1. Ca2RuSnO6 in I4/m: PBEsol cell volume per atom 12 Å^3/atom
2. Sc2TaNbO8 in I-4, -3% biaxial strain in the (001) plane: r2SCAN cell volume per atom 10 Å^3/atom
3. CuZnO<sub>2</sub> in #156: revPBE cell volume per atom 12 Å^3/atom
4. LaScO<sub>3</sub> in #156: LDA cell volume per atom 13 Å^3/atom; vs experiment: LaScO3 (Pnma): volume 13.31 Å³/atom (diffraction)
5. Ta<sub>2</sub>O<sub>5</sub> in #12, initial structure: C2: LDA cell volume per atom 13 Å^3/atom; vs experiment: Ta2O5 (Pmmm): volume 12.73 Å³/atom (diffraction)
6. rutile-type CaBr2 in P42/mnm, -1% uniaxial strain along [110]: PBEsol cell volume per atom 33 Å^3/atom; vs experiment: unstrained CaBr2 (Pnnm): volume 32.74 Å³/atom (diffraction)
7. KLaSn2O6 in P4/mmm: LDA cell volume per atom 13 Å^3/atom
8. TaWN<sub>2</sub> in #25: rev-vdW-DF2 cell volume per atom 10 Å^3/atom
9. Cd3ZnSe4 in Pm, at 8 GPa: r2SCAN cell volume per atom 24 Å^3/atom
10. Mg<sub>3</sub>Li<sub>2</sub>Au in #164: PBEsol cell volume per atom 18 Å^3/atom
11. PbSiP<sub>2</sub> in #156: PBE+D3(BJ) cell volume per atom 25 Å^3/atom
12. Cs<sub>2</sub>RbCoF<sub>6</sub> in #2: PBE+U cell volume per atom 20 Å^3/atom
13. W7Re in P-4m2: r2SCAN cell volume per atom 16 Å^3/atom
14. Ca<sub>2</sub>TiSiO<sub>6</sub> in #123, uniaxial strain ε = -2.25% along [001]: PBE cell volume per atom 10 Å^3/atom; vs experiment: unstrained Ca2TiSiO6 (Fm-3m): volume 10.17 Å³/atom (diffraction)
15. 19H-SiC: PET-OMat-S (machine-learned potential) cell volume per atom 10 Å^3/atom; vs experiment: volume 10.34 Å³/atom (diffraction)
16. Pt<sub>2</sub>GeSi in #26, uniaxial strain ε = +1.6% along [100]: PET-MAD-S 1.6 (machine-learned potential) cell volume per atom 16 Å^3/atom